Simulation summary

Task: estimate the DFT (PBEsol) result for CaAg<sub>2</sub>Cl<sub>4</sub> (space group No. 12).
Answer: calculated smallest direct gap 2.343 eV

Q: What does hybrid DFT (HSE06) give for SnHgCuAgTe<sub>4</sub> (space group No. 82)?
A: The calculated smallest direct gap is 0.269 eV.

Q: What does MS2 give for ScB<sub>4</sub>N<sub>5</sub> (space group No. 44)?
A: The calculated smallest direct gap is 0.223 eV.

Task: estimate the hybrid DFT (HSE06) result for Al<sub>2</sub>ScBN<sub>4</sub> (space group No. 160).
Answer: calculated smallest direct gap 4.299 eV and hole conductivity effective mass (directional harmonic mean) 0.683 mₑ

Task: estimate the DFT (PBEsol) result for Zr<sub>3</sub>PbBa<sub>2</sub>O<sub>9</sub> (space group No. 5) (+1.2% isotropic strain within the (100) plane).
Answer: calculated smallest direct gap 3.587 eV

Q: What does DD-r²SCANH give for BaGa2GeO6 (space group R-3)?
A: The calculated smallest direct gap is 6.756 eV.

Q: What does DFT (PBEsol) give for BePb<sub>3</sub>SSe<sub>3</sub> (space group No. 8)?
A: The calculated smallest direct gap is 1.322 eV.

Task: estimate the B1WC result for TiSHCl (space group R3m) (-1.6% biaxial strain in the (0001) plane).
Answer: calculated smallest direct gap 2.576 eV

Task: estimate the DSH result for trirutile-type magnesium tantalate (-1.5% isotropic strain within the (001) plane).
Answer: calculated smallest direct gap 5.502 eV
In experiments on MgTa2O6 (P42/mnm), the optical gap is 4.28 eV (at an unstated temperature, from the absorption edge in transmission, on a single crystal).

Task: estimate the GLLB-SC result for AlInCaSe<sub>4</sub> (space group No. 82) (+1% isotropic strain within the (100) plane).
Answer: calculated smallest direct gap 4.248 eV

Task: estimate the hybrid DFT (HSE06) result for Ga<sub>4</sub>In<sub>3</sub>P<sub>4</sub>As<sub>3</sub> (space group No. 160) (-1.5% isotropic strain within the (0001) plane) (remark: doubtful: the cell may not be fully relaxed).
Answer: calculated smallest direct gap 1.021 eV

Task: estimate the DFT (r2SCAN) result for LaAsO4 (space group I41/amd) (-3% biaxial strain in the (001) plane).
Answer: calculated smallest direct gap 4.915 eV

Task: estimate the hybrid DFT (HSE06) result for SnPb<sub>2</sub>S<sub>3</sub> (space group No. 38).
Answer: calculated smallest direct gap 1.181 eV

Task: estimate the hybrid DFT (HSE06) result for NbSbO<sub>5</sub> (space group No. 129).
Answer: calculated smallest direct gap 4.049 eV

Task: estimate the hybrid DFT (HSE06) result for Zn<sub>2</sub>SnCdTe<sub>4</sub> (space group No. 82) (+1.5% isotropic strain within the (001) plane).
Answer: calculated smallest direct gap 1.936 eV, strain energy 1.566 meV atom⁻¹ and avg. in-plane stress (+ = tension) 0.519 GPa

Task: estimate the GAM result for AgPdK<sub>5</sub>O<sub>2</sub> (space group No. 123) (+2% strain along the [001] axis, no transverse cell relaxation).
Answer: calculated smallest direct gap 0.239 eV

Q: What does HSEsol give for Sc<sub>2</sub>YLa<sub>3</sub>O<sub>9</sub> (space group No. 156) (keeping the La<sub>3</sub>YLu<sub>2</sub>O<sub>9</sub> lattice)?
A: The calculated smallest direct gap is 4.986 eV.

Q: What does DFT (LDA) give for C<sub>6</sub>H<sub>8</sub>N<sub>10</sub>O<sub>10</sub> (space group No. 2) (under an applied pressure of 6 GPa)?
A: The calculated smallest direct gap is 2.108 eV.

Task: estimate the HISS result for Al<sub>2</sub>Na<sub>2</sub>As<sub>3</sub> (space group No. 14) (+2.4% isotropic strain within the (010) plane).
Answer: calculated smallest direct gap 2.172 eV

Q: What does revPBE0 give for AgSc<sub>5</sub>S<sub>8</sub> (space group No. 216)?
A: The calculated smallest direct gap is 3.204 eV.

Task: estimate the GW (G₀W₀@r²SCAN) result for Bi<sub>2</sub>GeN<sub>2</sub>O<sub>2</sub> (space group No. 164).
Answer: calculated smallest direct gap 1.967 eV and median optical transition energy 5.361 eV

Q: What does HSE12 give for AlCdAsTe (space group No. 160)?
A: The calculated smallest direct gap is 1.394 eV and the hole conductivity effective mass (directional harmonic mean) is 0.258 mₑ.

Task: estimate the DFT (r2SCAN) result for Zr2SnS2Se4 (space group P3m1).
Answer: calculated smallest direct gap 1.061 eV

Q: What does r²SCAN+rVV10 give for PbS<sub>3</sub> (space group No. 11) (under an applied pressure of 1.5 GPa)?
A: The calculated smallest direct gap is 0.287 eV.